Cl5 N3 Rb1 Re1 [Immm], transition: Néel by r2SCAN linear response => Néel temperature in the mean-field approximation (linear response) 510 K, linear-response Curie–Weiss temperature Θ_CW -507 K, width of the magnon spectrum calculated by linear response 73 meV, magnon velocity from linear response 47.7 km/s
Au1 Br1 Hg1 S1 [Pbcm] by r2SCAN+rVV10 => formation energy -0.2 eV atom⁻¹
ICl3 [P-1] by HSE06 hybrid DFT => calculated electronic band gap 2.9 eV
Br1 H3 O1 [R3m] by DFT (PBE) => magnetization M 0.0 μB per atom
MnCN2 [P63/mmc] by HSE06 hybrid DFT => calculated electronic band gap 3.3 eV [experimental value: MnCN2 (R-3m): band gap 3.4 eV (powder, 295 K, N K-edge X-ray emission and absorption)]
ScFeSi [Pnma] by DFT (PBE) => mean atomic volume 15 Å^3/atom
Tl3HgTeO5 [P-1] by r2SCAN+rVV10 => formation energy -0.9 eV atom⁻¹
Nb1 O4 Sc1 [I41md] by HSE06 hybrid DFT => calculated direct band gap 4.36 eV [experimental value: Nb1 O4 Sc1 (monoclinic wolframite-type, P2/c): band gap 4.8 eV (powder, UV-vis diffuse reflectance)]
KMgH3 [Pm-3m] by HSE06 hybrid DFT => mean atomic volume 13 Å^3/atom [experimental value: volume 13.04 Å³/atom (diffraction)]
TiCl2F2 [C2/m] by r2SCAN+rVV10 => bulk modulus B 22 GPa
Al1 F7 Ga1 Tl1 [C2/m] by r2SCAN+rVV10 => bulk modulus B 48 GPa
B3 F1 O4 [Pca21] by r2SCAN meta-GGA => mean atomic volume 8 Å^3/atom